DFT results

Hf1 O8 Si3 (space group C2/m) was studied in GGA-PBEsol, where its average volume per atom equals 8.9 Å^3/atom.

the Cu-Pt compound Cu₃Pt (space group I4/mmm) was studied in revTPSS, where its average volume per atom equals 12.3 Å^3/atom.

Within rSCAN, the Ba-Al-Au compound Ba₂AlAu (space group P3m1) is found to have an average volume per atom of 42.0 Å^3/atom.

Within r2SCAN+D3(BJ), ordered Ga₀.₂₅Al₀.₇₅As₀.₇₅Sb₀.₂₅ (space group R3m) is found to have an average volume per atom of 24.1 Å^3/atom.

the Ni-In compound NiIn₂ (space group Fm-3m) was studied in MS2, where its average volume per atom equals 19.2 Å^3/atom.

In experiments on C (R-3m) at ambient pressure, the volume is 8.74 Å³/atom (diffraction). Within vdW-DF-cx, rhombohedral graphite (carbon) (4 GPa) is found to have an average volume per atom of 8.0 Å^3/atom.

In experiments on PtSn (P63/mmc), the volume is 19.81 Å³/atom (diffraction). Within SOGGA, NiAs-type PtSn (space group P63/mmc) is found to have an average volume per atom of 19.8 Å^3/atom.

ordered SiS₀.₅TeSe₀.₅ (space group Cm) was studied in r2SCAN+D3(BJ), where its average volume per atom equals 31.2 Å^3/atom.

Within BEEF-vdW, ordered In₀.₅Ga₀.₂₅Al₀.₂₅N (space group P3m1) is found to have an average volume per atom of 13.7 Å^3/atom.

Within r2SCAN+D3(BJ), Ag1 Ca1 Cl1 Se1 (space group R-3m) ((0001) biaxial strain, ε = +1.5%) is found to have an average volume per atom of 24.2 Å^3/atom.

Within GGA-PBEsol, the beryllium lithium chloride BeLi₂Cl₄ (space group I-42m) is found to have an average volume per atom of 21.4 Å^3/atom.

Ca2 La2 O2 S3 (space group C2/m) was studied in DFT-LDA, where its average volume per atom equals 22.1 Å^3/atom.

Hf2CrIn (space group P4/mmm) (+2.4% uniaxial strain along [100]) was studied in HSE, where its average volume per atom equals 19.3 Å^3/atom.

LaCd2SnGe (space group I4mm) was studied in GGA-PBEsol, where its average volume per atom equals 24.2 Å^3/atom.

Within HSE, the V-Mo compound V₅Mo₃ (space group Cmmm) is found to have an average volume per atom of 13.9 Å^3/atom.

Ti2HfNbRu4 (space group P4/mmm) was studied in r²SCAN, where its average volume per atom equals 15.4 Å^3/atom.

Within HSE, the Ba-Cu-Sn compound BaCuSn₃ (space group I4mm) is found to have an average volume per atom of 27.1 Å^3/atom.

In experiments on HO (P41212) at ambient pressure, the volume is 8.24 Å³/atom (diffraction). Within DFT-LDA, solid hydrogen peroxide (HO) (space group P4₁2₁2) (8 GPa) is found to have an average volume per atom of 5.7 Å^3/atom.

Within r²SCAN, the lead zirconium tantalum oxide Pb₂ZrTaO₆ (space group R3m) is found to have an average volume per atom of 13.9 Å^3/atom.

Within r²SCAN, Al4 As1 N3 (space group Cm) is found to have an average volume per atom of 13.0 Å^3/atom.

Mn2Co2HfZrSi4 (space group C222) was studied in PET-OMat-S (machine-learned potential), where its average volume per atom equals 13.9 Å^3/atom.

Within vdW-DF2, Ag1 O5 Se2 (space group C2/c) is found to have an average volume per atom of 16.8 Å^3/atom.

the hafnium zirconium carbide HfZrC (space group Pmn2₁) was studied in r2SCAN+SOC, where its average volume per atom equals 16.8 Å^3/atom.

Experimentally, Ge2 N2 O1 (Cmc21) has a volume of 13.68 Å³/atom (diffraction). Within DFT-LDA, Ge2 N2 O1 (space group I4/mmm) is found to have an average volume per atom of 13.1 Å^3/atom.